Calculated properties

DFT-PBEsol gives C1 Cr1 N1 Ti1 [R3m, rhombohedral] (remark: not the ground state) a crystal density of 5.833 g/cm^3, an average nearest-neighbour interatomic distance of 2.047 angstrom, a cell length a of 2.959 angstrom, a unit-cell parameter c of 14.18 angstrom and an average nearest-neighbor distance at the 6-coordinate Cr site of 2.054 angstrom. DFT-PBEsol gives Hf1 N5 V4 [Immm, orthorhombic] a formation energy from the elements of -1.31 eV atom⁻¹. DFT-PBE gives pyrite-type magnesium ditelluride (+0.75% (111) biaxial strain) (remark: without LO-TO splitting) a highest optical phonon frequency at Γ of 208 cm^-1. DFT-PBE gives O6 Se2 Sn1 [P2_1/c, monoclinic] a volume of 17.6 Å3/atom. optB86b-vdW predicts that a 2D slab of Mo1 Nb1 S6 W1 (remark: doubtful: it includes the strain energy of another functional's geometry) has a formation energy from the elements of -0.99 eV atom⁻¹. DFT-HSE06 gives Co1 Mn1 O6 Y2 [P-6m2, hexagonal] (remark: not the ground state) a highest spin moment of any atom of 3.235 Bohr magnetons. DFT-PBE gives Ga1 Sb2 Tl1 [P4/mmm, tetragonal] (remark: doubtful) a mean carrier speed at the Fermi energy of 9.024 10⁵ m/s. PET-OMat-S (machine-learned potential) gives N4 Nb1 Ta1 V2 [Pmm2, orthorhombic] (+2% (001) biaxial strain) a strain energy of 18.00 meV/atom and an average in-plane stress (σxx + σyy)/2 (tensile > 0) of 14.11 GPa. SevenNet-0 (machine-learned potential) gives SnSi3Ge4 [Amm2] a formation energy from the elements of 0.03 eV atom⁻¹. DFT-r2SCAN predicts that Al2 Nb1 Ni1 [Fm-3m, cubic] has a N(E) within ~0.2 eV of EF of 0.884 states/eV per atom and a mean carrier speed at the Fermi energy of 2.958 10⁵ m/s. PET-OMat-S (machine-learned potential) gives Br1 Cd1 I1 [P4/nmm, tetragonal] a formation energy from the elements of -0.49 eV atom⁻¹. PBE+U predicts that copper dioxide [Fd-3m, cubic] has a magnetic moment per atom of 0.34 μB per atom. PET-MAD-S 1.6 (machine-learned potential) gives Al3 As1 In1 N3 [P3m1, trigonal] (+1% (0001) biaxial strain) a strain energy of 2.012 meV/atom and an average in-plane stress (σxx + σyy)/2 (tensile > 0) of 2.247 GPa. SevenNet-0+D3(BJ) (machine-learned potential) predicts that Bi1 Ga2 La1 O6 [R3, rhombohedral] has a lowest optical-branch frequency at the BZ center (negative for an imaginary mode) of 102.7 cm^-1. GW (G0W0@PBEsol) predicts that cubic potassium metaniobate has a theoretical energy band gap of 2.59 eV. PBE+D3 gives rock-salt LuS [Fm-3m] a N(E) within ~0.2 eV of EF of 0.409 states/eV per atom, a mean carrier speed at the Fermi energy of 9.488 10⁵ m/s, a G_VRH of 47.18 GPa, an E_Hill of 123.6 GPa, an elastic stiffness coefficient c11 of 279.6 GPa and an elastic stiffness coefficient c12 of 22.98 GPa. DFT-PBEsol gives titanium(IV) oxide-II (-1% (010) biaxial strain) a distance from titanium to the furthest atom in its first coordination sphere of 2.087 angstrom and a (010) out-of-plane strain of 1.060 %. MACE-MPA-0+D3(BJ) (machine-learned potential) gives In3GaSe4 [P3m1] (+1% biaxial strain in the (10-10) plane) a volume of 29.3 Å3/atom. DFT-r2SCAN gives Ag2 Nb1 O6 V1 [Fm-3m, cubic] an electron band mass of 0.36 m0. Vashishta (force field) predicts that alpha-cristobalite SiO2 [P41212] (-1% uniaxial strain along [110]) has a strain energy of 0.227 meV/atom and a uniaxial stress (+ tensile, − compressive) of -0.532 GPa. DFT-PBEsol predicts that ordered Ta0.2Nb0.8N [Cm, monoclinic] has a formation energy from the elements of -1.37 eV atom⁻¹. PET-OMat-S (machine-learned potential) gives ZrGeSi2O8 [C2/m] (at 4 GPa) a volume of 9.5 Å3/atom. DFT (LDA) predicts that cristobalite-type aluminum orthophosphate [I-4, tetragonal] has a volume of 13.6 Å3/atom. Experiment gives AlPO4 (P3221) a volume of 12.88 Å³/atom (298 K, diffraction). PBE+D3 gives t-tellurium a K0 of 36 GPa. When it is measured, the bulk modulus is 23 GPa (298 K).